formula, system, functional, computed energy gap [eV], measured
wurtzite boron monophosphide, "ε_biax = -3.6% in the (11-20) plane, all other strains zero", GFN1-xTB (tight binding), 2.29, unstrained BP (F-43m): band gap 2.0 eV (300 K)